- SbScSeTe2 (R3m), 2D slab, thickness of 2 layers: PBE+D3(BJ) mean NN distance 2.880 Å, thickness t measured between outermost atomic centres 16.77 Å, average interlayer spacing 9.872 Å
- CrB4 (chromium boride) (Immm): DFT (r2SCAN) N(E) within ~0.2 eV of E_F 0.090 states/eV per atom
- MgAg6Cl8 (magnesium silver chloride) (I4/mmm), Se_Cl (6-fold site), site fraction 1/16: WC (remark: doubtful: it includes the strain energy of another functional's geometry) substitution energy 1.4 eV
- Ni2HfTiO6 (nickel hafnium titanium oxide) (R3): LDA+U (remark: doubtful: it includes the strain energy of another functional's geometry) formation energy referenced to the R-3 phases of NiTiO3 and NiHfO3 1.252 meV/atom
- SnSi7 (tin silicide) (Amm2), neutral Si_Sn, Sn-rich case, periodic cell with 32 atoms: PET-OMat-S (machine-learned potential) defect formation enthalpy ΔH_f -0.8 eV
- TiSnSe4 (titanium tin selenide) (Imma): DFT-PBE (remark: doubtful: it includes the strain energy of another functional's geometry) formation energy from the elements -0.7 eV/atom
- intermetallic Mo2Re (Fmmm): DFT-PBE cell volume per atom 16 Å³ per atom
- ZrNbCN (R3m): DFT (r2SCAN) N(E) within ~0.4 eV of E_F 0.319 states/eV per atom
- HfMoWTiO8 (Pm): DFT-PBEsol net magnetic moment μ 0.1 μB/atom
- AgAl3 (C2/m), In substituting for Ag, 1 in 9: DFT-PBEsol substitution energy 0.7 eV
- CuInTe2 (copper indium telluride) (C2/m): DFT-PBE lattice parameter a 7.161 Å, lattice constant b 4.158 Å, lattice parameter c 7.223 Å, theoretical density 7.088 g/cc, mean NN distance 2.853 Å, β (conventional cell) 109.2 deg; vs observed: CuInTe2 (chalcopyrite, I-42d): density = 6.1 g/cm³
- PtSeTe (P3m1), 2D slab, number of layers: 1: PBE+D3(BJ) (remark: doubtful) work function φ 4.9 eV
- 3R-NbS2 (R3m): PBE+D3(BJ) lattice parameter a 3.300 Å, lattice parameter c 17.65 Å, theoretical density 4.699 g/cc, mean NN distance 2.464 Å, average interlayer spacing 5.885 Å; vs observed: a = 3.333 Å (3-layer polytype, powder X-ray diffraction), density = 4.4 g/cm³ (rhombohedral, 298 K)
- Mg2CdHg3Te6 (magnesium cadmium mercury telluride) (C2): DFT (r2SCAN) theoretical density 6.065 g/cc, mean NN distance 2.818 Å, lattice parameter a 6.552 Å, lattice constant b 19.50 Å, lattice parameter c 6.552 Å, β (conventional cell) 90.01 deg
- ScAlN2 (R-3m), Pb substituting for Sc, under +2% of biaxial strain in the (0001) plane ({111} on the underlying cubic axes), 1 in 8: DFT-PBE (remark: doubtful: it includes the strain energy of another functional's geometry) substitution energy 8.3 eV
- Ni23B6 (nickel boride) (Fm-3m): DFT-PBE lattice parameter a 10.44 Å; vs observed: a = 10.761 Å (diffraction)
- intermetallic MoRu(11-20) surface (P-6m2), t_film = 9.6 Å: DFT (LDA) N(E) within ~0.2 eV of E_F 1.023 states/eV per atom
- CrFeTe2 (chromium iron telluride) (Imm2), (010) slab, t_film = 17.1 Å: AM05 work function φ 4.4 eV
- corundum-type In2O3 (R-3c): RPBE (remark: doubtful: it includes the strain energy of another functional's geometry) formation energy from the elements -1.4 eV/atom; vs observed: formation enthalpy = -925.92 kJ/mol (α, 298 K)
- CaPbTi2O6 (calcium lead titanium oxide) (Pmm2): DFT (LDA) (remark: doubtful: it includes the strain energy of another functional's geometry) formation energy from the elements -3.1 eV/atom
- rock-salt ZrN, Pb_Zr, site fraction 1/16: DFT (r2SCAN) (remark: doubtful: it includes the strain energy of another functional's geometry) substitution energy 6.9 eV
- orthorhombic Ti3Sn: DFT-PBEsol N(E) within ~0.2 eV of E_F 0.932 states/eV per atom
- Mo4SSeTe6 (Pm), neutral V_Te (site 4 of 6), 24-site supercell, all Δμ = 0 relative to the elemental phases: PET-OMAD-S (machine-learned potential) (remark: doubtful: it includes the strain energy of another functional's geometry) defect formation enthalpy ΔH_f 2.7 eV
- r-BN (R3m): MS2 (remark: doubtful: it includes the strain energy of another functional's geometry) formation energy from the elements -1.3 eV/atom; vs observed: formation enthalpy = -1.283 eV/atom (r-BN (rhombohedral), 298 K, derived from measured w-BN to r-BN transformation enthalpy, transformation enthalpy calorimetry)
- Ga3PAs2(10-10) surface (P63mc), t_film = 3.4 Å: HSE06@PBE valence band maximum below the vacuum level 5.7 eV
- AlGa2As3 (aluminum gallium arsenide) (Cmc21), (010) slab, t_film = 10.4 Å: DFT-PBEsol E_surf 0.6 J m⁻²
- intermetallic RuRh(11-20) surface (R-3m), t_film = 5.4 Å: DFT-PBE mean NN distance 2.557 Å, film thickness (nucleus to nucleus) 3.843 Å, smallest interatomic separation 2.547 Å
- YCl3 (yttrium chloride) (C2/m), 2D slab, thickness of 2 layers: DFT-PBE electron affinity χ 3.5 eV
- HfNb2CN2(010) surface (Imm2), t_film = 8.8 Å: DFT-PBEsol N(E) within ~0.2 eV of E_F 0.383 states/eV per atom
- CrAlO2Cl2 (Pmm2), N substituting for O (site 2 of 2), 12.5% N: PBE+D3(BJ) lattice parameter a 3.164 Å, lattice constant b 3.778 Å, lattice parameter c 7.804 Å, doped-site bond distance d_avg, averaged over the 4 nearest neighbours 1.940 Å, change in average atomic volume -0.015 %
- In5AlTe6, sheet: AM05 electron band mass 0.16 m₀
- SrCu4As2 (strontium copper arsenide) (R-3m), neutral V_Sr, 28-atom host supercell: r2SCAN+rVV10 N(E) within ~0.4 eV of E_F 0.223 states/eV per atom